Q: What does DFT-PBE give for triclinic Al6 As2 Ge1 In1 P6 in No. 1 (pair arrangement: intermediate)?
A: The unit cell dimension a is 7.998 Å, the unit cell dimension b is 8.003 Å, the c lattice constant is 11.88 Å and the minimum Ge–Ge separation is 5.545 Å.

Task: estimate the r2SCAN+D4 result for a (11-20) slab of rhombohedral aluminium oxide in No. 148 (9.6 Å slab).
Answer: electron affinity (EA) 3.23 eV
Experiment gives Al2O3 (amorphous) an electron affinity of 3 eV.

Q: What does DFT (LDA) give for MoPt2-type VNi2?
A: The near-Fermi-level density of states (DOS, window half-width ≈ 0.2 eV) is 0.844 states/eV per atom and the mean carrier speed at the Fermi energy is 3.533 10⁵ m/s.

Q: What does DFT-PBEsol give for a Fe substitutional on Co in rhombohedral cobalt disilicide in No. 166 (-2.25% (111) epitaxial strain, dopant fraction 1/8)?
A: The near-Fermi-level density of states (DOS, window half-width ≈ 0.4 eV) is 0.400 states/eV per atom.

Task: estimate the WC result for a slab cut parallel to the (100) plane of hafnium dioxide (about 12 Å thick, with sulfur in place of the outermost oxygen).
Answer: electron affinity (EA) 5.18 eV

Task: estimate the DFT (r2SCAN) result for triclinic ordered Sn0.1Ge0.1Si0.8 in No. 1 (remark: doubtful: it includes the strain energy of another functional's geometry).
Answer: ΔH_f 0.05 eV atom⁻¹

Q: What does PET-OMAD-S (machine-learned potential) give for a (11-20) slab of rhombohedral ordered Sc0.5In0.5N in No. 166 (6.5 Å slab)?
A: The surface formation energy is 2.05 J m-2.

Task: estimate the PBE+D3(BJ) result for a two-dimensional (2D) nanosheet of hexagonal gallium(II) telluride (2-layer).
Answer: theoretical E_g^dir 1.327 eV
In the lab, GaTe (P63/mmc) shows a smallest direct gap of 1.45 eV (film, optical transmission).

Task: estimate the DFT-PBE result for a (0 1 0) slab of monoclinic digallium triselenide (6.0 Å slab).
Answer: electron affinity (EA) 4.15 eV

Task: estimate the DFT-PBEsol result for a (1 0 0) slab of orthorhombic Ni1 Pt1 V1 in No. 44 (4.0 Å slab).
Answer: theoretical bandgap 0.00 eV

Task: estimate the SevenNet-l3i5 (machine-learned potential) result for rhombohedral Al1 In2 O6 Sc1 in No. 146.
Answer: ΔH_f -2.36 eV atom⁻¹

Task: estimate the DFT-PBEsol result for Re3Co in P63/mmc.
Answer: near-Fermi-level density of states (DOS, window half-width ≈ 0.2 eV) 0.874 states/eV per atom

Q: What does DFT-PBE give for WMo3Se6Te2 in P3m1?
A: The theoretical maximum gap around the Fermi energy is 0.397 eV and the theoretical energy of the lowest unoccupied state relative to the highest occupied state is 0.397 eV.

Task: estimate the DFT-PBE result for rhombohedral C2 Si1 Ta1 in No. 160.
Answer: near-Fermi-level density of states (DOS, window half-width ≈ 0.2 eV) 0.379 states/eV per atom and mean carrier speed at the Fermi energy 3.760 10⁵ m/s

Q: What does DFT (LDA) give for a (0 0 1) slab of fcc nickel (10.6 Å slab) (remark: doubtful)?
A: The magnetization M is 0.65 μB per atom.

Task: estimate the HSEsol result for a (0001) slab of trigonal tellurium in No. 152 (11.9 Å slab).
Answer: theoretical bandgap 0.24 eV
As measured, bulk Te (P3121) has a band gap of 0.32 eV (298 K).